At the HSE06 hybrid DFT level, YAl₅N₆ [C2/m] shows a calculated VBM–CBM gap of 3.14 eV. According to DFT-LDA, ordered W₀.₅Mo₀.₅Se₂ [Pmma] has a calculated VBM–CBM gap of 0.71 eV. Experimentally, W0.5Mo0.5Se2 (monolayer, P63/mmc) has an optical gap of 1.57 eV (monolayer, 300 K, photoluminescence). According to DFT-LDA, a sheet of HfSTe [P3m1] (2-layer slab) has a calculated VBM–CBM gap of 0.00 eV. According to r2SCAN meta-GGA, TiRuO₄ [Cmmm] has a calculated VBM–CBM gap of 0.00 eV. At the PBE0 level, Cs2Cd2Cl3Br3 [P-6m2] shows a calculated VBM–CBM gap of 5.07 eV. At the HSE06@PBE level, a sheet of InGaSe2 [R3m] (2 layers) shows a calculated VBM–CBM gap of 1.64 eV. According to DFT (PBEsol), digold trioxide(010) [Fdd2] (film thickness 6.4 Å) (remark: doubtful: the gap is so narrow that the bands may be crossed or inverted) has a calculated VBM–CBM gap of 0.13 eV. At the r2SCAN+D3(BJ) level, hexagonal gallium(II) telluride [P6₃/mmc] shows a calculated VBM–CBM gap of 0.55 eV. Experimentally, GaTe (P63/mmc) has a smallest direct gap of 1.45 eV (film, optical transmission).